First-principles data

Task: estimate the HSE06 result for Ba4AgAuO6 (Cmcm, orthorhombic).
Answer: calculated largest energy gap near the Fermi level 3.066 eV and calculated electronic gap between occupied and empty levels 3.066 eV

Q: What does r2SCAN give for Zr6Ga2Al(10-10) (P-62m, hexagonal) (13.0 Å film)?
A: The mean nearest-neighbor separation is 2.814 Å, the slab thickness d between the centres of the outermost atoms is 11.21 Å and the minimum interatomic distance is 2.772 Å.

Task: estimate the r2SCAN result for a neutral Al-on-Rh antisite (site 4 of 5) in Rh14CuAl (P4/mmm) (32-atom cell, from the pure elements).
Answer: E_f -2.17 eV

Task: estimate the r2SCAN result for a neutral La-on-Au antisite in La2Rh2Au (P4/mbm) (30-atom cell).
Answer: density of states N(E) averaged over approximately E_F ± 0.4 eV 0.577 states/eV per atom

Task: estimate the HSE06+D3(BJ) result for Ga3BiSb2Se6Te3 (P31m).
Answer: calculated bandgap energy 0.00 eV

Q: What does PBEsol give for the (11-20) surface of Pt2NiSi4 (R-3m) (7.5 Å film)?
A: The vacuum work function is 4.95 eV.

Q: What does HSE06 give for Sn2BiSbSe5(010) (Cm, monoclinic) (8.8 Å film)?
A: The calculated bandgap energy is 0.71 eV.

Q: What does PBEsol give for a molybdenum dopant on a hafnium site (MoHf) in Hf2NiAl3 (P6_3/mmc, hexagonal) (1 in 12)?
A: The substitution energy E_sub is 0.45 eV.

Q: What does PBEsol give for Sc4BiTe2Se (I4/mmm, tetragonal)?
A: The average volume per atom is 23.7 Å³/atom.

Q: What does PBEsol give for a neutral scandium-site vacancy (VSc) in cubic Laves phase ScIr2 (24-atom cell)?
A: The density of states N(E) averaged over approximately E_F ± 0.4 eV is 0.807 states/eV per atom.

In the lab, MoSe1.5Te0.5 (alloy, P63/mmc) shows an optical gap of 1.42 eV (1 layer, photoluminescence peak).
Q: What does HSE06+D3 give for a two-dimensional crystal of ordered MoSe1.5Te0.5 (C2/m, monoclinic) (1 layer)?
A: The calculated minimum direct band gap is 1.918 eV.

Task: estimate the HSE06 result for La2BiS(11-20) (R-3m, rhombohedral) (10.9 Å film).
Answer: calculated bandgap energy 0.00 eV

Task: estimate the r2SCAN result for an aluminum dopant on an arsenic site (AlAs) in ordered TaAs0.4P0.6 (P-6m2, hexagonal) (1 in 6).
Answer: density of states N(E) averaged over approximately E_F ± 0.4 eV 0.299 states/eV per atom

Task: estimate the vdW-DF3-opt2 result for Zr2CoSi2(001) (C2/m, monoclinic) (8.2 Å film) (remark: doubtful: it includes the strain energy of another functional's geometry).
Answer: surface energy σ 2.22 J m⁻²

Q: What does PBEsol give for In4AlAs3Sb2 (R3m, rhombohedral)?
A: The average volume per atom is 29.6 Å³/atom.

Q: What does TASK give for Ba3NiSb2O9 (P-3m1, trigonal)?
A: The maximum local spin moment is 1.735 μB.